compound & space group & case & method & remark & calculated band gap [eV] & observed \\
\hline
SnPb$_{3}$Se$_{3}$Te & Amm2 & - & PBEsol & - & 0.00 & - \\
TiMnF$_{6}$ & Fm-3m & - & GW (G0W0 from r²SCAN) & - & 4.64 & - \\
SnVTa$_{2}$Se$_{8}$ & P3m1 & -2% uniaxial strain along [11-20] & r²SCAN+rVV10 & - & 0.00 & - \\
Al$_{2}$Sr$_{2}$O$_{5}$ & Immm & - & evGW0@r²SCAN & - & 4.91 & - \\
γ-InSe & R3m & +1.2% biaxial strain in the (10-10) plane & GLLB-SC & - & 1.16 & unstrained InSe (γ, R3m): band gap = 1.25 eV (single crystal, 298 K, PL peak energy, exfoliated multilayer flake about 20 nm thick, photoluminescence) \\
ScCuSeTe & R3m & -1.5% uniaxial strain along [11-20] & SCAN & doubtful: the gap is so narrow that the bands may be crossed or inverted & 0.10 & - \\
TiAgScSe4 & Imma & - & SCAN+rVV10 & - & 0.00 & - \\
PPbF$_{7}$ & P-1 & - & GW (G0W0 from PBEsol) & - & 8.49 & - \\
Fe$_{3}$Ta$_{2}$Zr & P4/mmm & +2.4% biaxial strain in the (001) plane & PBEsol & - & 0.00 & - \\
C6H17SbN2O5 & P-1 & - & ωB97X & - & 9.10 & - \\
Zn$_{2}$Sn$_{3}$CaO$_{6}$ & Cmm2 & - & r²SCAN+D3(BJ) & - & 0.80 & - \\
RbKNaAs & P63mc & on the lattice of RbKNaSb & HSE06 & - & 0.39 & - \\
Cd$_{2}$HgS$_{2}$Se & P3m1 & on the lattice of HgZn2S2Se & LDA & doubtful: the gap is so narrow that the bands may be crossed or inverted & 0.12 & - \\
Cu$_{3}$K$_{2}$RbP$_{2}$ & R-3m & +2.25% uniaxial strain along [11-20], other dimensions held & HSE06 & - & 2.05 & - \\
GaScLa$_{2}$O$_{6}$ & C2/m & on the lattice of La2ScAlO6 & HSE06 & - & 5.59 & - \\
SnSiS$_{2}$Se$_{2}$ & C2/m & - & r²SCAN+D3(BJ) & doubtful: the gap is so narrow that the bands may be crossed or inverted & 0.14 & - \\
C$_{14}$H$_{14}$N$_{4}$O$_{6}$ & P-1 & at 1.5 GPa & TM & - & 1.94 & - \\
TiSn2NbS8 & P3m1 & - & r2SCAN & - & 0.00 & - \\
C$_{2}$H$_{6}$S$_{2}$ & P2$_{1}$2$_{1}$2$_{1}$ & - & rVV10 & - & 3.87 & - \\
VZrTiTe$_{6}$ & Cm & +1.6% biaxial strain in the (001) plane, other dimensions held & MS-PBEl & - & 0.00 & - \\
Hf2ZrW3N6 & P-62m & - & HSEsol & - & 0.00 & - \\
Ga$_{2}$Te$_{5}$ & Cmc2$_{1}$ & - & GW (G0W0 from r²SCAN) & - & 1.39 & Ga2Te5 (I4/m): smallest direct gap = 1.36 eV (film, optical absorption corrected for scattering) \\
Mo$_{3}$CrC$_{2}$N$_{2}$ & P3m1 & - & TASK & - & 0.00 & - \\
WSn3Se8 & P3m1 & - & LDA & - & 0.00 & - \\